First-principles data

When GeV3O9 (Cc, monoclinic) is calculated with r2SCAN+U, the calculated least direct gap is 0.90 eV.

We ran HSE06 hybrid DFT on CsY2CuS4 (Cmcm) and found that its calculated least direct gap is 2.04 eV.

We ran HSE06 hybrid DFT on WSeS (P-3m1) and found that its calculated least direct gap is 2.15 eV. In experiments on WSeS (alloy, P63/mmc), the optical gap is 1.77 eV (1 layer, micro-photoluminescence peak).

We ran HSE06 hybrid DFT on BaSn3S4 (Pm, monoclinic) and found that its calculated least direct gap is 1.31 eV.